Calculated properties

| Formula | Space group | System | measured | Theory | Result |
|---|---|---|---|---|---|
| tetragonal ZnHfN2 | I4_1/amd | - | - | TM | electron band mass 0.38 mₑ |
| Ag2ScAlO4 | R-3m | - | - | SevenNet-l3i5 (machine-learned potential) | ΔE_f -2.06 eV atom⁻¹ |
| InGa5AsSb5 | P3m1 | - | - | HSE06 | calculated electronic band gap 0.61 eV |
| monoclinic Y4SiO8 | C2/m | at 6 GPa | - | HSE06@PBE | calculated minimum direct band gap 5.442 eV |
| MgTe | P63/mmc | at 4 GPa | MgTe (P63mc) at ambient pressure: volume 33.00 Å³/atom (diffraction) | PBEsol | atomic volume 28.7 Å³/atom |
| orthorhombic Ga2AlTe4 | Fmm2 | - | - | PET-OMat-S (machine-learned potential) | atomic volume 33.4 Å³/atom |
| monoclinic C22Br14 | C2/m | - | - | r2SCAN+D3(BJ) | atomic volume 20.1 Å³/atom |
| orthorhombic InAl2N3 | Amm2 | - | - | HSE06 | calculated electronic band gap 2.67 eV |